Computed values

r²SCAN+rVV10 gives NiO6SeSr2 (I4/m, #87) (remark: not the ground state) a largest spin moment on one atom of 1.675 μB.

AM05 gives AuK2 (P6/mmm, #191) (at the lattice parameters of K2Cu) a density of states within about 0.2 eV of the Fermi level of 0.328 states/eV per atom, a mean Fermi velocity of 7.161 10⁵ m/s, an elastic constant C11 of 19.14 GPa, an elastic constant C12 of 19.76 GPa, an elastic constant C13 of 3.06 GPa and an elastic constant C33 of 25.69 GPa.

PET-MAD-S 1.6 (machine-learned potential) gives CdHg4S2Se4Zn (Cm, #8) a volume of 27 Å³ per atom.

r2SCAN gives O8Ti3V (Immm, #71) a formation energy of -3.1 eV per atom.

M06-SX gives Hf3PtS8 (P-3m1) (on the lattice of Hf3PtSe8) a calculated smallest direct gap of 2.300 eV.

r2SCAN gives Ta11Cr (Cmmm) (+2.4% biaxial strain in the (001) plane, other dimensions held) a density of states within about 0.4 eV of the Fermi level of 1.253 states/eV per atom and a mean in-plane stress, positive in tension of 9.509 GPa.

r2SCAN predicts that body-centered tetragonal boron nitride has a calculated smallest direct gap of 6.447 eV. Experiment gives BN (hexagonal (layered), P63/mmc) a smallest direct gap of 6.42 eV (film, 300 K, photocurrent excitation spectroscopy).

SevenNet-l3i5+D3(BJ) (machine-learned potential) predicts that strontium titanate (SrTiO3) (R3m, #160) has a volume of 12 Å³ per atom. In the lab, SrTiO3 (Pm-3m) shows a volume of 11.91 Å³/atom (diffraction).

MACE-MPA-0 (machine-learned potential) gives Ag2Se3Ti (Cmc2_1, #36) a formation energy of -0.5 eV per atom.

PBEsol predicts that CoNiRu6 (Cmmm, #65) has a density of 11.44 g/cm³, a mean distance to the nearest neighbour of 2.538 Å, a lattice constant a of 2.696 Å, a lattice constant b of 4.448 Å, a lattice constant c of 17.53 Å and a mean distance from the Ru site to its 14 nearest neighbours of 2.765 Å.

HSE06 predicts that IInO6Pb (P312, #149) has a calculated band gap of 3.2 eV.

PET-MAD-S 1.6 (machine-learned potential) gives CIn2O (R-3m, #166) (+0.8% isotropic strain within the (0001) plane) an energy relative to the unstrained cell of 1.408 meV/atom and a mean in-plane stress, positive in tension of 1.938 GPa.

r²SCAN+D4 predicts that Cu2Si2Zn (C2/m, #12) has a density of states within about 0.2 eV of the Fermi level of 0.281 states/eV per atom.

HSE06 predicts that AgBr5ClCs2Si (I4mm, #107) has a calculated band gap of 0.0 eV.

SevenNet-0 (machine-learned potential) predicts that Al4CdOSb4 (R3m, #160) has a lowest optical phonon at the zone centre (negative if imaginary) of -59.16 cm⁻¹.

LDA gives Al6BiGa2P6Sb (Cm, #8) (external pressure of 1.5 GPa) (remark: doubtful: the average over energy may be far from the value at the Fermi level itself, and can even change the other way) a density of states within about 0.4 eV of the Fermi level of 0.112 states/eV per atom.

r2SCAN gives Ag2AuCoIn2 (P3m1, #156) a net magnetic moment of 0.3 μB per atom.

LDA gives FeMnSe2 (P-4m2, #115) (+1.5% [001] uniaxial strain) a net magnetic moment of 0.8 μB per atom.

r²SCANh gives GeLu2Te (I-42d, #122) a calculated smallest direct gap of 1.071 eV.

vdW-DF-C09 predicts that CsPdRbSi2 (P3m1, #156) has an elastic constant C13 of 2.53 GPa, an elastic constant C33 of 157.4 GPa, an elastic constant C44 of 0.81 GPa and a Poisson's ratio (Hill average) of 0.350.

r2SCAN predicts that Al5PAs3Sb (Imm2) (remark: doubtful) has a mean electron effective mass of 0.36 electron masses.

HSE06 gives BeGeTe4Tl2 (Fmm2, #42) a calculated smallest direct gap of 0.629 eV.

r2SCAN predicts that CoHf3 (Cmcm, #63) has a density of states within about 0.2 eV of the Fermi level of 1.173 states/eV per atom.

r2SCAN predicts that Pb3Si3Sn2 (Amm2, #38) (+0.75% isotropic strain within the (001) plane) has a longest distance from Pb to its first shell of neighbours of 2.905 Å and a strain normal to the (001) plane of -0.737 %.